DFT results

With PBEsol, we obtain for the Sc<sub>2</sub>ZnPb (110) surface (P4/mmm) (film thickness 7.4 Å) an average nearest-neighbor distance of 2.920 angstrom, a slab thickness between the outermost nuclei of 5.800 angstrom and a closest atom–atom distance of 2.835 angstrom. With optB88-vdW, we obtain for neutral interstitial O (O<sub>i</sub>) in BST 50/50 (Amm2) (30-atom cell, chemical potentials of the pure elements) (remark: doubtful: it includes the strain energy of another functional's geometry) an energy of formation of 1.2 eV. Calculations on KNaGa<sub>2</sub>Te<sub>4</sub> (I422) with PET-OMAD-S+D3(BJ) (machine-learned potential) yield a Hill-averaged shear modulus G<sub>H</sub> of 20.32 GPa, an isotropic Young's modulus in the Voigt–Reuss–Hill (VRH) scheme of 48.93 GPa, a c<sub>11</sub> of 48.37 GPa, a c<sub>12</sub> of 22.00 GPa, a c<sub>13</sub> of 8.38 GPa and a c<sub>33</sub> of 74.61 GPa. Calculations on a two-dimensional crystal of HfTiGe<sub>2</sub>Te<sub>8</sub> (Cm) (2-layer stack) with HSE06 yield an electron affinity χ of 4.1 eV. Calculations on a two-dimensional crystal of beta-gallium monoselenide (2-layer stack) with PBEsol+D3(BJ) yield a cleavage energy E<sub>cl</sub> of 0.5 J/m². Calculations on In<sub>2</sub>GaTe<sub>3</sub> (Immm) with PBE (remark: without LO-TO splitting) yield a top zone-centre optical mode of 107 cm^-1. Calculations on elemental lithium (R-3m) with WC yield a N(E) within ~0.4 eV of E<sub>F</sub> of 0.479 states/eV per atom, a Drude plasma energy ħω_p averaged over directions of 6.766 eV, an in-plane Drude plasma frequency of 6.771 eV, a bare c-axis plasma frequency ω<sub>p</sub>,c of 6.755 eV, a ⟨ρλ⟩ (orientational average) of 9.378 10⁻¹⁶ Ω m² and a resistivity–mean free path product in the basal plane of 9.366 10⁻¹⁶ Ω m². In experiments on Li (Im-3m), the plasma energy is 6.4 eV (Drude fit to optical data). Calculations on the LaSO (110) surface (Cmce) (film thickness 10.7 Å) with revTPSS (remark: doubtful: it includes the strain energy of another functional's geometry) yield a surface energy σ of 0.9 J/m².